Computed values

In2Ga2Al3As7 [R3m], on the lattice of In2Ga2Al3P7 | HSE06 | calculated lowest direct bandgap: 1.476 eV
trigonal RbK2I3 [P-3m1] | optB88-vdW | calculated lowest direct bandgap: 3.851 eV
SbTeS [C2/m] | TPSSh | calculated lowest direct bandgap: 1.133 eV
body-centered tetragonal zinc monoxide, +2.4% uniaxial strain along [001], other dimensions held | HLE17 | calculated lowest direct bandgap: 2.455 eV [observed: unstrained ZnO (adamantine, P63mc): band gap 3.3 eV (300 K)]
Ca3MgO4 [Cmmm], -1.6% uniaxial strain along [001] | PBEsol | calculated lowest direct bandgap: 3.844 eV
orthorhombic Mg2GeO4 (magnesium orthogermanate) [Cmc21] | LDA | calculated lowest direct bandgap: 3.499 eV [observed: Mg2GeO4 (spinel, Fd-3m): optical gap 5.1 eV (film, spectroscopic ellipsometry)]
Na2TlInBr4 [P2/m] | HSE06 | calculated lowest direct bandgap: 3.412 eV
Na2Li2CaP2 [R-3m] | r2SCAN+D4 | calculated lowest direct bandgap: 1.882 eV
orthorhombic Ag2ZnSiS2Se2 [Fmm2] | HSE06 | calculated lowest direct bandgap: 1.773 eV | directionally averaged hole effective mass (harmonic mean): 0.707 m₀
tetragonal BAl4As4Sb [I-4m2] | HISS | calculated lowest direct bandgap: 1.363 eV
orthorhombic Ga3PAsSb [Imm2] | sX-LDA | calculated lowest direct bandgap: 0.702 eV
tetragonal lanthanum orthovanadate [I41/amd] | LDA | calculated lowest direct bandgap: 3.108 eV
AgIn4AlSe8 [P-42m] | r2SCAN+SOC | calculated lowest direct bandgap: 0.915 eV
monoclinic CdHgSeTe [Pm], +0.8% uniaxial strain along [001] | r2SCAN (remark: doubtful: the gap is so narrow that the bands may be crossed or inverted) | calculated lowest direct bandgap: 0.092 eV
trigonal HgZnSSe [P3m1], +2% biaxial strain in the (0001) plane | HSE06 | calculated lowest direct bandgap: 0.849 eV
monoclinic ordered Al0.25Ga0.75Se [C2] | HSE06 | calculated lowest direct bandgap: 1.824 eV | directionally averaged hole effective mass (harmonic mean): 0.392 m₀
orthorhombic GeO2 (germanium(IV) oxide) [Ibam], at 6 GPa | r2SCAN+D3(BJ) | calculated lowest direct bandgap: 3.350 eV [observed: GeO2 (rutile, P42/mnm) at ambient pressure: band gap 4.68 eV (10 K, optical absorption)]
tetragonal NaCuHgSnS4 [I-4], on the lattice of AgCuHgSnS4 | r2SCAN+SOC | calculated lowest direct bandgap: 0.526 eV
CaSnC4N4S4 [C2], on the lattice of CaPbC4N4S4 | SCAN | calculated lowest direct bandgap: 3.176 eV
NaS [R3m] | BLYP | calculated lowest direct bandgap: 0.943 eV
tetragonal Rb2ZnGeSe4 [I-42m] | DD-RSH-CAM | calculated lowest direct bandgap: 3.852 eV
rhombohedral NiO2 (nickel(IV) oxide) [R-3m] | optPBE-vdW | calculated lowest direct bandgap: 1.089 eV
trigonal PbH2CdO2Cl2 [P3m1] | TPSS | calculated lowest direct bandgap: 3.253 eV
In5PAs4 [I-4] | PBE0 | calculated lowest direct bandgap: 1.095 eV
orthorhombic In2Ga4AlP7 [Imm2], +2% uniaxial strain along [100], other dimensions held | PBEsol | calculated lowest direct bandgap: 1.101 eV
rhombohedral LaInTe2 [R3m], +2% uniaxial strain along [11-20] | HSE06 | calculated lowest direct bandgap: 1.969 eV
zinc-blende InP [F-43m], -2% biaxial strain in the (110) plane | GLLB-SC | calculated lowest direct bandgap: 1.413 eV [observed: unstrained InP (zincblende, F-43m): band gap 1.42 eV (0 K)]
cubic LiHfPdIn [F-43m] | DD-RSH-CAM | calculated lowest direct bandgap: 1.343 eV
orthorhombic Al2SSe2 [Imm2] | PBEsol+D3 | calculated lowest direct bandgap: 1.925 eV
tetragonal CaTiN2 [P4/nmm], on the lattice of CaHfN2 | DSH | calculated lowest direct bandgap: 2.647 eV
tetragonal Ge5SSe3Te [I4mm] | HISS | calculated lowest direct bandgap: 0.749 eV | directionally averaged hole effective mass (harmonic mean): 0.125 m₀
rhombohedral In3Al2P3Sb2 [R3m], +2.25% shear strain between [11-20] and [0001] | HSE12+SOC | calculated lowest direct bandgap: 0.214 eV | energy relative to the unstrained structure: 1.290 meV/atom | shear stress component: 0.683 GPa